Formula  Space group  System  Theory  Remark  Result  experiment
Mg<sub>6</sub>AuAg  #139  -  PET-OMat-S (machine-learned potential)  without LO-TO splitting  highest optical phonon frequency at Γ 249 cm-1  -
AuSnSb  #156  P = 3 GPa  DFT (PBEsol)  -  DOS near E<sub>F</sub> (about ±0.2 eV) 0.419 states/eV per atom; average band velocity magnitude at E<sub>F</sub> 11.59 10⁵ m/s  -
CdIn<sub>2</sub>Te<sub>2</sub>Se<sub>2</sub>  #5  -  HSE06 hybrid DFT  -  computed smallest direct gap 1.561 eV  -
GaOCl  #59  -  evGW@r2SCAN  -  computed band gap 6.88 eV  -
In<sub>3</sub>GaSe<sub>4</sub>  #160  -1.6% [11-20] uniaxial strain  MACE-MPA-0+D3(BJ) (machine-learned potential)  -  lowest optical phonon frequency at Γ (imaginary shown as negative) 17.55 cm-1  -
Ba<sub>2</sub>NbO<sub>4</sub>  #139  -  HSE06 hybrid DFT  -  computed band gap 0.00 eV  -
BaSnF4  Amm2  on the lattice of BaGeF4  DFT (PBEsol)  without LO-TO splitting  highest optical phonon frequency at Γ 358 cm-1  BaSnF4 (P4/nmm): highest zone-centre phonon 467 cm⁻¹ (powder, Raman at ambient pressure)
Ga<sub>3</sub>PAsBi  #44  -  MS-PBEl  -  ΔH<sub>f</sub> -0.16 eV per atom  -
SeOF<sub>2</sub>  #29  -  HSE06+D3(BJ)  -  computed smallest direct gap 5.592 eV  -
La<sub>7</sub>GaO<sub>12</sub>  #1  -  DSH  -  computed band gap 6.44 eV  -
MgZn2In2Se6  P1  -2% biaxial strain in the (100) plane  MACE-MPA-0 (machine-learned potential)  -  average volume per atom 26.9 Å3/atom  -
YRh<sub>2</sub>NiB  #123  -  MACE-MPA-0 (machine-learned potential)  -  elastic constant C<sub>44</sub> 43.39 GPa; polycrystalline Poisson's ratio ν (Hill average) 0.334; v<sub>L</sub> (polycrystal) 5.321 km s⁻¹; transverse acoustic velocity v<sub>T</sub> in polycrystalline form 2.657 km s⁻¹; Debye temperature from elastic constants 365.4 K  -
HfZrPtSe<sub>6</sub>  #156  biaxially strained by -0.5% in the (0001) plane  r2SCAN+rVV10  -  strain energy 0.606 meV per atom; mean in-plane normal stress in the tension-positive convention -0.806 GPa  -
LiF  #194  -  DFT (PBEsol)  -  average volume per atom 9.5 Å3/atom  LiF (Fm-3m): volume 8.17 Å³/atom (diffraction)
La<sub>4</sub>Ga<sub>2</sub>Si<sub>3</sub>Ge<sub>3</sub>  #5  -  r2SCAN meta-GGA  without LO-TO splitting  highest optical phonon frequency at Γ 416 cm-1  -
Cu<sub>2</sub>CrInO<sub>4</sub>  #12  -  TM  not the ground state; doubtful: it includes the strain energy of another functional's geometry  ΔH<sub>f</sub> -1.28 eV per atom  -